[r²SCAN+rVV10] GeS (Cmcm): atomic volume = 23.9 Å³ per atom [experimental value: GeS (Pnma): volume 20.48 Å³/atom (diffraction)]
[isotropic Eliashberg theory in PBEsol] Hf2Ta5In (P4/mmm): Tc (isotropic Migdal–Eliashberg) = 6.4 K
[r²SCAN] LiBaBr3 (Cmcm): formation energy = -2.20 eV atom⁻¹
[r²SCAN] LaC6 (R-3m): formation energy = -0.14 eV atom⁻¹
[r²SCAN+rVV10] Cs2K8U5O20 (I4/m): lowest optical phonon frequency = -20 cm^-1, wavenumber of the highest vibrational mode at the Brillouin zone center with TO–LO splitting = 803 cm^-1
[r²SCAN] Na2Pd2O3 (Imm2): formation energy = -0.93 eV atom⁻¹
[r²SCAN, from the optical spectrum] Nb2AlB3 (P6/mmm), wavelength: 633, thickness: 10: free-carrier plasma energy = 5.67 eV
[r²SCAN] Sr3Nb6Si4O26 (Cm): formation energy = -3.04 eV atom⁻¹